{"compound": "Lu2Pd2Sn", "space_group": "P4/mbm", "method": "DFT (r2SCAN)", "modulus of rigidity (G) [GPa]": 36, "Young modulus [GPa]": 98}
{"compound": "Ni8InSn8O3(BO3)15", "space_group": "R3", "method": "r2SCAN+U", "modulus of rigidity (G) [GPa]": 85, "Young modulus [GPa]": 217}
{"compound": "LiMgPtAl", "space_group": "F-43m", "method": "DFT (r2SCAN)", "modulus of rigidity (G) [GPa]": 54, "Young modulus [GPa]": 137}
{"compound": "Zr3GaO", "space_group": "Cmcm", "method": "DFT (r2SCAN)", "modulus of rigidity (G) [GPa]": 78, "Young modulus [GPa]": 199}
{"compound": "InAl4Sb5", "space_group": "I-4", "method": "DFT (r2SCAN)", "modulus of rigidity (G) [GPa]": 30, "Young modulus [GPa]": 76}
{"compound": "HfZrB4", "space_group": "Pmmm", "method": "DFT (r2SCAN)", "modulus of rigidity (G) [GPa]": 246, "Young modulus [GPa]": 555, "lab value": "HfZrB4 (alloy, P6/mmm): Young's modulus 528.2 GPa (98% dense, micro-indentation)"}
{"compound": "HgNi3O6", "space_group": "C2/m", "method": "DFT (r2SCAN)", "modulus of rigidity (G) [GPa]": 33, "Young modulus [GPa]": 88}
{"compound": "BaPd3Au2", "space_group": "Cmmm", "method": "DFT (r2SCAN)", "modulus of rigidity (G) [GPa]": 41, "Young modulus [GPa]": 109}
{"compound": "Fe4CoGe2", "space_group": "R-3m", "method": "DFT (r2SCAN)", "modulus of rigidity (G) [GPa]": 64, "Young modulus [GPa]": 167}
{"compound": "wurtzite CoO", "space_group": "P63mc", "method": "r2SCAN+U", "modulus of rigidity (G) [GPa]": 35, "Young modulus [GPa]": 97, "lab value": "CoO (cubic, Fm-3m): Young's modulus 186 GPa (polycrystal, 293 K, isotropic average from single-crystal data); CoO (rock salt, Fm-3m): shear modulus 72.18 GPa (single crystal, 303 K, Hill average from single-crystal constants, ultrasonic pulse)"}
{"compound": "CaTi4N6", "space_group": "C2/m", "method": "DFT (r2SCAN)", "modulus of rigidity (G) [GPa]": 105, "Young modulus [GPa]": 262}
{"compound": "scheelite SrWO4", "space_group": "I41/a", "method": "r2SCAN+U", "modulus of rigidity (G) [GPa]": 36, "Young modulus [GPa]": 92}
{"compound": "Na2Ca3Cl8", "space_group": "R-3m", "method": "DFT (r2SCAN)", "modulus of rigidity (G) [GPa]": 6.9, "Young modulus [GPa]": 18.7}
{"compound": "Fe3Ga4", "space_group": "C2/m", "method": "DFT (r2SCAN)", "modulus of rigidity (G) [GPa]": 66, "Young modulus [GPa]": 169}
{"compound": "PdRhO2", "space_group": "R-3m", "method": "DFT (r2SCAN)", "modulus of rigidity (G) [GPa]": 59, "Young modulus [GPa]": 162}
{"compound": "NaGdSe2", "space_group": "R-3m", "method": "DFT (r2SCAN)", "modulus of rigidity (G) [GPa]": 27, "Young modulus [GPa]": 66}
{"compound": "laitakarite (Bi4Se3)", "method": "r2SCAN+D4", "modulus of rigidity (G) [GPa]": 19, "Young modulus [GPa]": 47}
{"compound": "thallium molybdenum purple bronze (TlMo6O17)", "method": "DFT (r2SCAN)", "modulus of rigidity (G) [GPa]": 40, "Young modulus [GPa]": 100}
{"compound": "Mn14FeCo", "space_group": "P4/mmm", "method": "DFT (r2SCAN)", "modulus of rigidity (G) [GPa]": 57, "Young modulus [GPa]": 136}
{"compound": "Pd2AuBi", "space_group": "Fm-3m", "method": "DFT (r2SCAN)", "modulus of rigidity (G) [GPa]": 22, "Young modulus [GPa]": 63}
{"compound": "MgRh2S4", "space_group": "Fd-3m", "method": "DFT (r2SCAN)", "modulus of rigidity (G) [GPa]": 39, "Young modulus [GPa]": 103}
{"compound": "AlB2-type ZrB2", "space_group": "P6/mmm", "method": "DFT-LDA", "modulus of rigidity (G) [GPa]": 250, "Young modulus [GPa]": 568, "lab value": "shear modulus 225 GPa (298 K, common value for TiB2, ZrB2 and HfB2), Young's modulus 503 GPa (297 K)"}
{"compound": "CsCl-type RuGa", "method": "DFT (r2SCAN)", "modulus of rigidity (G) [GPa]": 104, "Young modulus [GPa]": 270}
{"compound": "Co4GaSe8", "space_group": "F-43m", "method": "DFT (r2SCAN)", "modulus of rigidity (G) [GPa]": 18, "Young modulus [GPa]": 50}
{"compound": "ScZr4N5", "space_group": "C2/m", "method": "DFT (r2SCAN)", "modulus of rigidity (G) [GPa]": 163, "Young modulus [GPa]": 403}
{"compound": "Ba2GdCu3O7", "space_group": "Pmmm", "method": "DFT (r2SCAN)", "modulus of rigidity (G) [GPa]": 65, "Young modulus [GPa]": 166}
{"compound": "columbite-(Mn) (MnNb2O6)", "method": "r2SCAN+rVV10", "modulus of rigidity (G) [GPa]": 67, "Young modulus [GPa]": 175}
{"compound": "ZrInSn", "space_group": "Cmcm", "method": "DFT (r2SCAN)", "modulus of rigidity (G) [GPa]": 53, "Young modulus [GPa]": 132}
{"compound": "Sc3NiC4", "space_group": "Immm", "method": "DFT (r2SCAN)", "modulus of rigidity (G) [GPa]": 132, "Young modulus [GPa]": 320}
{"compound": "Ca2Nb2O7", "space_group": "Fd-3m", "method": "DFT (r2SCAN)", "modulus of rigidity (G) [GPa]": 101, "Young modulus [GPa]": 248}
{"compound": "Rh5Si3", "space_group": "Pbam", "method": "DFT (r2SCAN)", "modulus of rigidity (G) [GPa]": 82, "Young modulus [GPa]": 217}
{"compound": "Cu7Sb", "space_group": "P21/m", "method": "DFT (r2SCAN)", "modulus of rigidity (G) [GPa]": 37, "Young modulus [GPa]": 101}